compound & space group & system & theory & remark & theoretical bandgap energy [eV] & lab value \\
\hline
TaMoN & P4/nmm & +2% uniaxial strain along [001] & rSCAN & - & 0.00 & - \\
TiCoSi & Pnma & -2.4% biaxial strain in the (001) plane, other dimensions held & DFT (PBEsol) & - & 0.00 & - \\
MnPt5Co6 & Cmmm & - & HSE06 hybrid DFT & - & 0.00 & - \\
Zn2TlAlCl4 & Cm & on the lattice of Hg2TlAlCl4 & r2SCAN meta-GGA & doubtful & 1.02 & - \\
Mg3NbAu4 & P4/mmm & +2% biaxial strain in the (001) plane & HISS+SOC & - & 0.00 & - \\
CBr2Se4 & Pna21 & at 0.5 GPa & HSE06+D3(BJ) & - & 2.17 & - \\
NaYIn2I6 & R3 & - & DFT (PBEsol) & - & 2.36 & - \\
Al4N2PAs & R3m & - & HSE06 hybrid DFT & - & 0.00 & - \\
Cu2HgSnS4 & I-42m & -2% biaxial strain in the (001) plane & HSE06 hybrid DFT & - & 0.83 & unstrained Cu2HgSnS4 (I-42m): band gap = 0.83 eV (powder, UV/Vis/NIR diffuse reflectance) \\
V9Nb2 & C2/m & - & DFT (PBEsol) & - & 0.00 & - \\
K2NiF4-type dicalcium silicate & I4/mmm & at 16 GPa & HSE06 hybrid DFT & - & 6.11 & - \\
W2Co3PtNi2 & Pmm2 & - & HSE06 hybrid DFT & - & 0.00 & - \\